{"formula": "CdCl6Na2Pb", "sg": "R3", "case": "under uniaxial strain of +1.5% in the [1-100] direction, other dimensions fixed", "xc": "r²SCAN", "ε(0)": 10.3}
{"formula": "α-B", "sg": "R-3m", "case": "[11-20] axis strained uniaxially by +1.5%", "observed": "unstrained B (phase not stated): static permittivity = 13 (at 0.5 MHz)", "xc": "r²SCAN", "ε(0)": 9.2}
{"formula": "CaY2F8", "sg": "C2/m", "xc": "GGA-PBEsol", "ε(0)": 7.9}
{"formula": "CdO3Sr2", "sg": "I4/mmm", "case": "16 GPa", "xc": "GGA-PBEsol", "ε(0)": 17.9}
{"formula": "ZnLiVO4", "sg": "Cmcm", "case": "at 5 GPa", "observed": "ZnLiVO4 (R-3) at ambient pressure: static permittivity = 7.6 (microwave dielectric measurement)", "xc": "GGA-PBEsol", "ε(0)": 11.4}
{"formula": "HgMg2Te4Zn", "sg": "Pmm2", "xc": "DFT-LDA", "remark": "doubtful", "ε(0)": 11.4}
{"formula": "LiNaO4SiSr", "sg": "I-4", "xc": "r2SCAN+D4", "ε(0)": 9.2}
{"formula": "scheelite LuNbO4", "sg": "I41/a", "observed": "LuNbO4 (C2/c): static permittivity = 17.4 (ceramic, microwave frequency (GHz))", "xc": "GGA-PBEsol", "ε(0)": 23.2}
{"formula": "BeO", "sg": "I4/m", "observed": "BeO (P63mc): static permittivity = 6.8 (99.5% BeO ceramic)", "xc": "r²SCAN", "ε(0)": 6.1}
{"formula": "BrCl5Cs2Zr", "sg": "Cm", "xc": "GGA-PBEsol", "ε(0)": 8.4}
{"formula": "AgIn2LiSe3Te", "sg": "P1", "xc": "r²SCAN", "remark": "doubtful", "ε(0)": 9.8}
{"formula": "lithium niobite (LiNbO2)", "case": "(10-10) plane strained biaxially by +2%, remaining dimensions unchanged", "xc": "SOGGA", "ε(0)": 16.0}
{"formula": "Ga2Li2SSe3", "sg": "C2", "xc": "r²SCAN", "ε(0)": 7.9}
{"formula": "Na2Pb2S3", "sg": "C2/m", "case": "[001] axis strained uniaxially by +1.5%", "xc": "GGA-PBEsol", "ε(0)": 37.2}
{"formula": "Sr2CdH6", "sg": "Fm-3m", "case": "on the lattice of Ba2CdH6", "xc": "GGA-PBEsol", "remark": "doubtful: two programs disagree under PBEsol", "ε(0)": 103.7}
{"formula": "KCs2P", "sg": "Fm-3m", "xc": "GGA-PBEsol", "remark": "doubtful", "ε(0)": 31.9}